First-principles data

At the GGA-PBE level, MgCo3O4 [Cm] shows a mean distance between the cobalt site and the 4 closest atoms of 1.981 Å.
According to r²SCAN, alpha-Fe2O3 ((0001) biaxial strain, ε = +3%) has an average volume per atom of 10 Å³ per atom. Measurements on unstrained Fe2O3 (R-3c) find a volume of 10.09 Å³/atom (diffraction).
At the r²SCAN level, SnWO5 [Amm2] (remark: doubtful: the gap is so narrow that the bands may be inverted) shows a CBM effective mass of 0.29 m_0.
According to GGA-PBE, rhombohedral ordered Ta0.25Nb0.75Co2 [R3m] ((0001) biaxial strain, ε = -2%) (remark: doubtful) has an energy difference ΔE with respect to the unstrained lattice of 15.79 meV/atom.
According to rev-vdW-DF2, triclinic W2NCl8 [P-1] ((001) biaxial strain, ε = -1%) has a longest Cl–neighbour distance in the first coordination sphere of 2.650 Å and a relative change in the (001) interplanar spacing of 0.316 %.
According to PBE+U, monoclinic VCaGeO5 [C2/c] has an average volume per atom of 12 Å³ per atom.
According to GGA-PBEsol, GdPd [Cmcm] (-1% uniaxial strain along [010]) has a longest Gd–neighbour distance in the first coordination sphere of 2.984 Å and a mean transverse strain ε_trans of 0.368 %.
According to LDA, trigonal YLaO3 [P-3m1] ((0001) biaxial strain, ε = +3.6%) has a static relative permittivity of 29. Experiment gives YLaO3 (Pnma) a static permittivity of 29 (film, La2O3 and Y2O3 combined 1:1).
At the PET-OMAD-S (machine-learned potential) level, tetragonal Sc2SnTe4 [I-4m2] shows a lowest zone-center optical phonon frequency (negative if imaginary) of 26.15 1/cm.
At the EAM (force field) level, Ta3W4 [R3] (remark: without LO-TO splitting) shows a maximum zone-center phonon frequency (no LO-TO splitting) of 197 1/cm.
According to MACE-MPA-0 (machine-learned potential), a free-standing 2D crystal of MoSe2 (under an in-plane biaxial strain of +1%) has an energy difference ΔE with respect to the unstrained lattice of 2.208 meV/atom and a mean normal membrane stress (tension positive) of 1.084 N/m.
At the PBE+D3(BJ) level, monoclinic Al8Te3Se3S2 [Pm] shows a mass density of 3.587 g/cm³, a mean NN distance of 2.447 Å, a cell parameter a of 6.569 Å, a unit-cell parameter b of 3.821 Å, a c-axis length of 16.61 Å and a conventional unit cell angle β of 92.00 degrees.